compound & space group & case & functional & remark & result & experimental value \\
\hline
PrNi2As2 & No. 129 & - & r2SCAN meta-GGA & - & attenuation length at a wavelength of 30.4 nm from time-dependent DFT 26.8 nm; attenuation length at a wavelength of 58.4 nm from time-dependent DFT 12.7 nm; TDDFT reflectance at 30.4 nm 0.82 %; TDDFT reflectance at 58.4 nm 5.2 % & - \\
Sr2Co(SO3)3 & No. 2 & - & r²SCAN+U & - & volume 14.3 Å³/atom & - \\
KPt2In5 & Immm & - & r2SCAN meta-GGA & - & magnetic moment 0.00 μB/atom & - \\
Ni2Se3 & P-31c & - & r²SCAN+rVV10 & - & formation energy per atom -0.34 eV/atom & - \\
Ti3GaC4 & No. 221 & wavelength: 532, thickness: 10 & GGA-PBEsol & - & colour coordinate b* 1; CIELAB chroma 3; total solar absorptance of a smooth, flat surface 41 %; visible light transmittance of a film 10 nm thick 17 %; width of the photon-energy interval showing hyperbolic behaviour 0.00 eV; polarization-dependent reflectance difference (532 nm) 0 points & - \\
Mg3TaIr4 (321) surface & No. 229 & - & r2SCAN meta-GGA & - & surface formation energy 2.45 J/m^2 & - \\
Th4B2C4O (111) surface & No. 12 & - & r2SCAN meta-GGA & - & E_vac − EF 2.37 eV & - \\
K2ZnTiO4 & No. 29 & - & HSE06 hybrid DFT & - & volume 16.1 Å³/atom & - \\
PbPdBr6 & No. 15 & - & r2SCAN meta-GGA & - & formation energy per atom -0.59 eV/atom & - \\
Th4Rh12Ga & No. 229 & - & r2SCAN meta-GGA & - & volume 17.4 Å³/atom & - \\
GaPSe2S2 & C2 & - & HSE06 hybrid DFT & - & calculated minimum vertical gap between the valence and conduction bands 2.95 eV & - \\
niobium(II) sulfide (NbS) & No. 187 & wavelength: 633, thickness: 10 & PBEsol, for the best-conducting or the mean polarisation & - & lowest plasmon energy for the most conductive or the average polarisation 1.81 eV & - \\
BaCu2GeS4 & P3121 & - & HSE06 hybrid DFT & - & formation energy per atom -0.98 eV/atom & - \\
K3Nd(PO4)2 & P21/m & - & r²SCAN+rVV10 & 4f moments left out & magnetic moment 0.00 μB/atom & - \\
CaY2Se2S2 & No. 62 & - & r²SCAN+rVV10 & - & D_calc 4.19 g/cm³; ΔE vs. competing phases 18 meV/atom; cohesion energy 5.54 eV/atom & - \\
PtSn4 & No. 68 & - & GGA-PBEsol & - & shear modulus μ 33 GPa; modulus of elasticity 86 GPa & - \\
pyrochlore praseodymium stannate & - & - & r2SCAN meta-GGA & - & electron density-of-states effective mass 0.34 m_e; hole density-of-states effective mass 4.48 m_e; minimum energy separation to the next conduction band for states near the CBM 1.54 eV; effective electron mass mn* in the direction of lowest mass 0.35 m_e; electron effective mass in the heaviest direction 0.35 m_e; energy of the lowest opposite-spin conduction state above the conduction band minimum 0.00 eV & - \\
CdZnTeS & No. 160 & - & r2SCAN meta-GGA & - & r2SCAN-BTE κl ∥ a at 300 K 2.40 W/mK; lattice thermal conductivity along the b axis at 300 K (BTE, r2SCAN) 2.40 W/mK; lattice thermal conductivity κL in the c direction at 300 K from the phonon BTE with the r2SCAN functional 2.47 W/mK; thermal-conductivity-weighted median phonon mean free path at 300 K from r2SCAN BTE calculations 33.5 nm; mean κ_lat at 300 K with no phonon–isotope scattering (r2SCAN phonon BTE) 2.44 W/mK; Γ_4ph/Γ_total of heat-carrying phonons at 300 K (r2SCAN, BTE) 23.8 % & - \\
Y2SnTe (10-17) surface & No. 166 & - & r2SCAN meta-GGA & - & surface formation energy 0.74 J/m^2 & - \\
FeAlTeO6 & P-31c & - & Boltzmann equation in the hybrid HSE06 & without scattering by spins & ratio of maximum to minimum directional lattice thermal conductivity at 300 K from the Boltzmann transport equation with HSE06 1.24; lattice thermal conductivity along the least conductive direction at 300 K (BTE, HSE06) 9.48 W/mK; orientation-averaged phonon thermal conductivity at 300 K calculated with the HSE06 hybrid functional 11.0 W/mK & - \\
Co5Ru & No. 38 & - & r2SCAN meta-GGA & - & magnetic moment 1.57 μB/atom & - \\
half-Heusler TiPtSn & - & start: r²SCAN & GW (G₀W₀@r²SCAN) & - & calculated Eg 0.98 eV & - \\
CuInSiTe4 & No. 82 & - & HSE06 hybrid DFT & - & volume 31.9 Å³/atom & - \\
potassium chromite (KCrO2) & No. 194 & - & r²SCAN+U & - & volume 12.0 Å³/atom & KCrO2 (R-3m): volume = 11.97 Å³/atom (diffraction) \\
Tb2Co3Ge5 & Ibam & (121) surface & r2SCAN meta-GGA & - & surface formation energy 1.38 J/m^2 & - \\
Y3Cu5 & No. 63 & - & r²SCAN, at 300 K with vibrations & - & vibrationally corrected r²SCAN volume at 300 K 19.04 Å³/atom & - \\
Zn2Sn2Sb3As & No. 5 & - & r2SCAN meta-GGA & - & D_calc 5.61 g/cm³; ΔE vs. competing phases 11 meV/atom; cohesion energy 2.63 eV/atom & - \\
AlTa2O6 & No. 136 & - & r2SCAN meta-GGA & - & bulk elastic modulus 259 GPa & - \\
Y3AlN2 & P63/mmc & (20-21) surface & r2SCAN meta-GGA & - & surface formation energy 1.19 J/m^2 & - \\
Ca2Ni7 & No. 166 & - & r2SCAN meta-GGA & - & shear modulus μ 59 GPa; modulus of elasticity 153 GPa & - \\
Sc5AsSe5 & No. 12 & - & r2SCAN meta-GGA & - & plasma energy (minimum over polarisation directions) 2.96 eV; ωp,mid/ωp,max (principal values) 0.96; total solar absorptance of a smooth, flat surface 65 %; visible light transmittance of a film 10 nm thick 67 %; plasmonic quality factor −ε1/ε2 at 633 nm 0.00; optical reflectivity at a wavelength of 633 nm 20 % & - \\
Zn2CoTa2O8 & No. 15 & - & HSE06 hybrid DFT & the magnetic order is undecided & maximum local magnetic moment 2.64 Bohr magnetons; magnetization 0.24 T; energy change from FM to the most stable non-FM ordering 0.0 meV per magnetic atom & - \\